Ge₂Sc₂Se₅ (P3̄m1), 2D sheet, 1L
functional: DFT (LDA)
ionization potential: 5.86 eV

monteponite (CdO), (001) facet, 18.8 Å slab
functional: r2SCAN+rVV10
ionization potential: 5.00 eV

LaCuOSe (P4/nmm), (100) facet, 4.0 Å slab
functional: DFT-PBE
ionization potential: 3.97 eV

cubic CdS (F4̄3m), (110) facet, 4.2 Å slab
functional: PW91
ionization potential: 5.98 eV
measured: CdS (phase not stated): ionisation energy = 6.7 eV (single crystal, (110) face, 1x1 surface)

AlGaO3 (R3c), (11-20) surface, 7.3 Å film
functional: PBEsol+D3(BJ)
ionization potential: 7.05 eV

GaAlN2 (Cm), (010) surface, 4.8 Å film
functional: PBE+D3
ionization potential: 5.36 eV

In₃Ga₂P₄As (Imm2), (010) facet, 8.1 Å slab
functional: DFT-r2SCAN
ionization potential: 5.25 eV

B₂NP (R3m), (112̄0) facet, 8.7 Å slab
functional: DFT-PBE
ionization potential: 4.85 eV

GaS (R3̄m), 2D sheet, 1L
functional: DFT (LDA)
ionization potential: 6.32 eV
measured: GaS (P63/mmc): ionisation energy = 6.5 eV (ultraviolet photoemission in ultrahigh vacuum)

Hf₂PSeSCl, 2D sheet
functional: DFT-PBE
remark: doubtful
ionization potential: 5.29 eV

rock-salt NaF, (001) facet, 11.7 Å slab
functional: PW91
ionization potential: 6.87 eV

ordered Sn₀.₇₅Ge₀.₂₅S₂ (P2/m), 2D sheet, 1L
functional: PBE+D3(BJ)
ionization potential: 6.61 eV

ordered Mg₀.₇₅Zn₀.₂₅Se (R3̄m), (112̄0) facet, 3.8 Å slab
functional: DFT-PBEsol
ionization potential: 6.38 eV

In₂Ga₂SSe₃ (Cm), 2D sheet, N = 2 layers
functional: r2SCAN+D3(BJ)
remark: doubtful
ionization potential: 6.22 eV

wurtzite MgSe (P63mc), (11-20) surface, 10.5 Å film
functional: DFT-PBEsol
ionization potential: 6.27 eV

GaAs, (10-10) film, about 10 Å thick, with N for the outermost As
functional: DFT (LDA)
ionization potential: 4.99 eV

BN, (110) film, about 9 Å thick, with Al for the outermost B
functional: DFT (LDA)
ionization potential: 3.10 eV

ordered Cd₀.₅Mg₀.₅Te (P3m1), (112̄0) facet, 11.4 Å slab
functional: HSE06@PBE
ionization potential: 6.01 eV

ilmenite-type MgSnO3 (R-3), (11-20) surface, 7.9 Å film
functional: r2SCAN+D3(BJ)
ionization potential: 7.05 eV

InGaAlAs₃, (101̄0) surface slab, ca. 7 Å thick, in the ordered crystal's own setting, outermost As sites occupied by Sb
functional: HSE03
ionization potential: 4.29 eV

Li3As (P6/mmm), (11-20) surface, 9.0 Å film
functional: PBE+D3(BJ)
ionization potential: 3.86 eV

Zr₈S₁₂Te₃Se, 2D sheet
functional: DFT-HSE06
ionization potential: 5.50 eV

In₂Ga₃PAs₄ (R3m), (112̄0) facet, 6.1 Å slab
functional: DFT-r2SCAN
ionization potential: 5.28 eV

SnTiO₄ (I4₁md), (110) facet, 7.1 Å slab
functional: rVV10
ionization potential: 7.94 eV